Calculated properties

crystal & space group & case & functional & result & measured \\
\hline
anatase-type SnO$_2$ & I4$_1$/amd & Bi-for-Sn substitution, 1 in every 10 substituted & DFT-LDA & unit-cell parameter a 4.006 Å; unit-cell parameter c 10.35 Å; average nearest-neighbor distance at the 6-coordinate dopant site 2.167 Å; change in cell volume per atom 2.727 % & - \\
In2AsSb & P3m1 & - & GGA-PBEsol & unit-cell parameter a 4.449 Å; unit-cell parameter c 7.326 Å; crystal density 5.637 g/cm3; mean nearest-neighbour (NN) spacing 2.689 Å; shortest interatomic contact 2.644 Å & - \\
AlTi$_2$N MAX phase & - & B-for-N substitution, 1 in every 8 substituted & GGA-PBEsol & unit-cell parameter a 2.987 Å; unit-cell parameter c 13.53 Å; average nearest-neighbor distance at the 6-coordinate dopant site 2.116 Å; change in cell volume per atom 1.548 % & - \\
Ge2Si3 & C2/m & - & GGA-PBEsol & unit-cell parameter a 20.32 Å; cell length b 3.915 Å; unit-cell parameter c 5.529 Å; crystal density 3.601 g/cm3; mean nearest-neighbour (NN) spacing 2.373 Å; angle between the a and c axes of the conventional cell 105.7 degrees & - \\
TaW3Se8 & Pmm2 & Bi substituting for Se (site 2 of 4), 12.5% Bi & PBE+D3(BJ) & unit-cell parameter a 3.263 Å; cell length b 13.42 Å; unit-cell parameter c 5.724 Å; average nearest-neighbor distance at the 3-coordinate dopant site 2.993 Å; change in cell volume per atom 3.976 % & - \\
iridium oxide IrO$_2$ & Pa$\bar{3}$ & - & GGA-PBEsol & unit-cell parameter a 4.859 Å; crystal density 12.99 g/cm3; mean nearest-neighbour (NN) spacing 1.988 Å; shortest interatomic contact 1.988 Å & IrO2 (tetragonal, P42/mnm): density 11.7 g/cm³ (298 K) \\
strontium copper oxide SrCu$_2$O$_2$ & I4$_1$/amd & - & GGA-PBE & unit-cell parameter a 5.536 Å; unit-cell parameter c 9.830 Å & a = 5.469, c = 9.826 Å (powder) \\
zinc-blende ZnS & F$\bar{4}$3m & P-for-S substitution, 1 in every 16 substituted & GGA-PBE & unit-cell parameter a 5.449 Å; average nearest-neighbor distance at the 4-coordinate dopant site 2.318 Å; change in cell volume per atom 0.122 % & - \\
Ni$_6$PSn$_2$ & P$\bar{6}$2m & - & GGA-PBE & unit-cell parameter a 6.513 Å; unit-cell parameter c 3.308 Å; crystal density 8.480 g/cm3; mean nearest-neighbour (NN) spacing 2.342 Å; average distance from Sn to its 9 nearest neighbors 2.634 Å & - \\
Ga2Al2P3As & Pmm2 & - & GGA-PBE & unit-cell parameter a 3.936 Å; cell length b 7.871 Å; unit-cell parameter c 5.557 Å; crystal density 3.485 g/cm3; mean nearest-neighbour (NN) spacing 2.395 Å; average distance from Ga to its 4 nearest neighbors 2.414 Å & - \\
SnSi4Ge5 & Cm & - & r²SCAN & unit-cell parameter a 13.25 Å; cell length b 3.994 Å; unit-cell parameter c 9.789 Å & - \\
ordered Ge$_{0.125}$Si$_{0.875}$ & Pm & P-for-Ge substitution, 1 in every 4 substituted & r²SCAN & unit-cell parameter a 6.328 Å; cell length b 3.839 Å; unit-cell parameter c 6.655 Å; average nearest-neighbor distance at the 4-coordinate dopant site 2.339 Å; change in cell volume per atom -0.890 % & - \\
ordered CdS$_{0.5}$Te$_{0.5}$ & P$\bar{4}$m2 & - & GGA-PBE & unit-cell parameter a 4.429 Å; unit-cell parameter c 6.238 Å & - \\
W-Re compound W$_4$Re$_3$ & I4mm & Ta-for-W substitution (site 2 of 4), 5% Ta doping & DFT-LDA & unit-cell parameter a 3.118 Å; unit-cell parameter c 21.85 Å; average nearest-neighbor distance at the 8-coordinate dopant site 2.722 Å; change in cell volume per atom 0.268 % & - \\
LiCaSb & P4/nmm & under +1% of biaxial strain in the (001) plane (on the ordered crystal's own axes) & GGA-PBEsol & unit-cell parameter a 4.525 Å; unit-cell parameter c 7.202 Å & - \\
lithium silver chloride LiAgCl$_2$ & R3m & Se-for-Cl substitution (next to 1 Ag and 3 Li), 1 in every 14 substituted & GGA-PBEsol & unit-cell parameter a 4.005 Å; unit-cell parameter c 19.70 Å; average nearest-neighbor distance at the 4-coordinate dopant site 2.518 Å; change in cell volume per atom 0.452 % & - \\
ordered Ge$_{2.5}$Si$_{0.5}$N$_4$ & I$\bar{4}$ & - & GGA-PBE & unit-cell parameter a 6.831 Å; unit-cell parameter c 6.767 Å & - \\
barium iron tantalum oxide Ba$_2$FeTaO$_6$ & P4/mmm & H-for-O substitution (next to 2 Fe), 8.33% H doping & DFT-LDA & unit-cell parameter a 3.988 Å; unit-cell parameter c 7.874 Å; average nearest-neighbor distance at the 2-coordinate dopant site 2.085 Å; change in cell volume per atom -0.400 % & - \\
CaHgOS & P63mc & In substituting for Ca, under +1.6% of biaxial strain in the (0001) plane (on the ordered crystal's own axes), 1 in 8 & GGA-PBEsol & unit-cell parameter a 3.895 Å; unit-cell parameter c 12.02 Å; average nearest-neighbor distance at the 3-coordinate dopant site 2.215 Å; change in cell volume per atom 0.143 % & - \\
Pt$_3$TaS$_2$Se$_6$ & Pm & N-for-S substitution (next to 2 Pt and 1 Ta), 1 in every 6 substituted & PBE+D3(BJ) & unit-cell parameter a 8.249 Å; cell length b 3.604 Å; unit-cell parameter c 8.209 Å; average nearest-neighbor distance at the 3-coordinate dopant site 2.080 Å; change in cell volume per atom -0.674 % & - \\
W-Al compound WAl$_4$ & P1 & Cd-for-Al substitution (site 7 of 7), 1 in every 24 substituted & GGA-PBE & unit-cell parameter a 5.272 Å; cell length b 5.306 Å; unit-cell parameter c 9.299 Å; average nearest-neighbor distance at the 11-coordinate dopant site 2.848 Å; change in cell volume per atom 1.233 % & - \\
tungsten ruthenium silicide WRuSi & P$\bar{6}$2m & - & GGA-PBE & unit-cell parameter a 6.176 Å; unit-cell parameter c 3.867 Å; crystal density 12.21 g/cm3; mean nearest-neighbour (NN) spacing 2.450 Å; average distance from Si to its 3 nearest neighbors 2.393 Å & - \\
indium gallium zinc oxide InGaZnO$_4$ & R3m & Ge-for-Ga substitution, 1 in every 4 substituted & GGA-PBEsol & unit-cell parameter a 3.337 Å; unit-cell parameter c 25.80 Å; average nearest-neighbor distance at the 5-coordinate dopant site 1.881 Å; change in cell volume per atom 1.181 % & - \\
Co9Pd5 & P3m1 & Fe substituting for Co (site 4 of 9), 3.7% Fe & GGA-PBEsol & unit-cell parameter a 2.604 Å; unit-cell parameter c 28.93 Å; average nearest-neighbor distance at the 12-coordinate dopant site 2.561 Å; change in cell volume per atom 0.064 % & - \\
ordered Mg$_{0.5}$Cd$_{0.25}$Zn$_{0.25}$O & P3m1 & - & GGA-PBE & unit-cell parameter a 3.364 Å; unit-cell parameter c 21.83 Å & - \\
Lu-La compound LuLa & P$\bar{6}$m2 & - & GGA-PBEsol & unit-cell parameter a 3.543 Å; unit-cell parameter c 5.715 Å; crystal density 8.389 g/cm3; mean nearest-neighbour (NN) spacing 3.514 Å; shortest interatomic contact 3.514 Å & - \\
cobalt nickel silicide CoNiSi$_4$ & P4/mmm & - & GGA-PBE & unit-cell parameter a 3.801 Å; unit-cell parameter c 5.390 Å; crystal density 4.904 g/cm3; mean nearest-neighbour (NN) spacing 2.321 Å; shortest interatomic contact 2.316 Å & - \\
InBSb$_2$ & P$\bar{4}$m2 & Sn-for-In substitution, 1 in every 8 substituted & r²SCAN & unit-cell parameter a 4.108 Å; unit-cell parameter c 6.187 Å; average nearest-neighbor distance at the 4-coordinate dopant site 2.803 Å; change in cell volume per atom 0.582 % & - \\
ordered In$_{0.75}$Ga$_{0.25}$N & Cm & - & GGA-PBE & unit-cell parameter a 12.82 Å; cell length b 3.485 Å; unit-cell parameter c 6.052 Å; crystal density 6.536 g/cm3; mean nearest-neighbour (NN) spacing 2.074 Å; angle between the a and c axes of the conventional cell 117.9 degrees & - \\
beta-AlCo & - & - & GGA-PBEsol & unit-cell parameter a 2.823 Å; crystal density 6.343 g/cm3; mean nearest-neighbour (NN) spacing 2.445 Å; shortest interatomic contact 2.445 Å & a = 2.863 Å (B2), density 6.07 g/cm³ (pycnometric) \\
vanadium platinum silicide VPtSi & F$\bar{4}$3m & - & r²SCAN & unit-cell parameter a 5.794 Å & - \\
hexagonal Gd$_2$O$_3$ & P$\bar{3}$m1 & - & GGA-PBEsol & unit-cell parameter a 3.705 Å; unit-cell parameter c 5.834 Å; crystal density 8.678 g/cm3; mean nearest-neighbour (NN) spacing 2.299 Å; shortest interatomic contact 2.229 Å & Gd2O3 (Ia-3): density 7.6 g/cm³ (X-ray density) \\